DFT results

PBEsol gives cubic perovskite BaNbO3 [Pm-3m] (at 12 GPa) an atomic volume of 12.8 Å3/atom. Experimentally, BaNbO3 (Pm-3m) at ambient pressure has a volume of 13.18 Å³/atom (diffraction). r2SCAN+D3(BJ) gives P2SeS2O2 [C2/c] an atomic volume of 20.1 Å3/atom. r2SCAN predicts that Ca2N2I [C2/c] has an atomic volume of 20.1 Å3/atom. PBEsol predicts that Co2FeB [Pnma] (+2.4% biaxial strain in the (010) plane) has an atomic volume of 9.4 Å3/atom.